Computed values

Formula; Space group; System; Theory; Remark; V/N [Å^3/atom]; measured
SnGe4Se4Te; R3m; +0.75% biaxial strain in the (0001) plane; r2SCAN; -; 25.5; -
Au₈WTa; Cmmm; -; HSE03; -; 17.2; -
Ga₃AuLa; I4mm; -; PBEsol; -; 20.1; -
TaW2VP4; P-6m2; -; mBEEF; -; 14.2; -
WMoGa₂O₈F₂; P4̄m2; -; HSE06; -; 13.2; -
V₂SiMoC₄; P3m1; biaxially strained by -1.5% in the (0001) plane; r2SCAN; -; 11.3; -
ZrCa₆S₈; Fm3̄m; -; r2SCAN; -; 24.1; -
Pb₂Sn₃Si₃; P3m1; -; PET-OMat-S (machine-learned potential); -; 31.6; -
Mg₃GeSe₄; I4̄2m; -; r2SCAN+rVV10; -; 27.3; -
SnHf₂Se₆; P3̄m1; biaxially strained by +0.5% in the (0001) plane; LDA; -; 24.0; -
Al₅NbTaTi; P4/mmm; -; r2SCAN-L; -; 16.0; -
Al₂ZnTe₄; P4̄2m; -; PBEsol; -; 29.8; -
GaAs; P6₃/mmc; -; PET-OMAD-S (machine-learned potential); -; 19.0; GaAs (F-43m): volume = 22.59 Å³/atom (diffraction)
Ba2CoZnO2Se2; P3m1; -; PBEsol; not the ground state; 21.7; -
stannite SnHgCu₂Te₄; -; -; r2SCAN; -; 30.3; -
ScSb₃STe₅; Pm; -; r2SCAN+D3(BJ); -; 31.1; -
alpha-N; Pa-3; -; r2SCAN+D3(BJ); doubtful: two programs disagree under rVV10; 21.5; -
In5Ga3N8; Cm; -; PET-OMAD-S (machine-learned potential); -; 13.9; -
KB₃S₅; P1; -; mBEEF; -; 21.4; -
NbLa₂KO₆; C2/m; -; PBEsol; -; 15.4; -
YAsTe; P4/nmm; external pressure of 1.5 GPa; AM05; -; 23.8; -
ZnBaO₂; Cmcm; biaxially strained by -0.5% in the (001) plane; LDA; -; 14.6; unstrained ZnBaO2 (P3121): volume = 17.00 Å³/atom (diffraction)
Hg₃S₂Se; C2; -; HSE06+D3(BJ); -; 23.6; -
In3Ga3Sb2AsP3; Cm; -; r2SCAN+D3(BJ)-ATM; -; 25.7; -
AlPd₂Nb; P4/mmm; -; r2SCAN; -; 15.1; -
CuAgF₆; P312; -; AM05+U; doubtful: the cell isn't fully relaxed; 12.0; -
CrV₃Ta₂; R3̄m; -; HSE06; -; 14.5; -
BaRaSe₂; R3̄m; -; rSCAN; -; 38.3; -
InLiO₂; R3̄m; -; HSE06; -; 10.9; -
Zn3PbTe4; P-43m; -; SevenNet-l3i5+D3(BJ) (machine-learned potential); -; 32.1; -
Al₅Ga; P3̄m1; -; r2SCAN; -; 16.1; -
WV₃; Fm3̄m; -; SOGGA; -; 13.6; -